MgZn5 (R32, #155) by r²SCAN → calculated band gap 0.00 eV [experiment: MgZn5 (phase not stated): band gap 0 eV (metallic, no gap)]
wurtzite-kesterite Ag2ZnSnS4 by GLLB-SC → calculated smallest direct gap 1.817 eV
Zn4SSe2Te (R3m) by SevenNet-l3i5 (machine-learned potential) (remark: doubtful: this method may have relaxed the cell to another structure than the given one) → volume 22.5 Å³ per atom
MgLaCd2 (R-3m, #166), on the lattice of MgLaAg2 by PBEsol → resistivity times mean free path, ρλ (along c) 11.97 10⁻¹⁶ Ω m²
famatinite-type InGa3N4 by PBEsol → volume 12.3 Å³ per atom
wolframite-type ScNbO4, +1% biaxial strain in the (001) plane by r2SCAN0 → calculated smallest direct gap 6.264 eV [experiment: unstrained ScNbO4 (monoclinic wolframite-type, P2/c): band gap 4.8 eV (powder, UV-vis diffuse reflectance)]
CdAlSiN3 (P21, #4), +3% biaxial strain in the (100) plane by HSE06 → lowest optical phonon at the zone centre (negative if imaginary) 109.6 cm⁻¹
Ti4WRu3 (I4/mmm, #139) by SevenNet-l3i5 (machine-learned potential) → bulk modulus 220 GPa
CaSb2ZrO6 (R3, #146) by HSEsol → calculated smallest direct gap 4.478 eV
BaRu2GeAs (I4mm, #107) by r²SCAN → resistivity at 300 K 26.2 μΩ cm
Sr2HfS4 (I4/mmm, #139) by HLE16 → onset of strong absorption (10 per μm) 2.362 eV, reflectance at 589 nm 24.91 %, refractive index at 589 nm 2.982, extinction coefficient at 589 nm 0.168, refractive index at 193 nm 2.277, extinction coefficient at 193 nm 1.571
GaIn3As2PSb (Pm, #6) by LDA → formation energy -0.15 eV per atom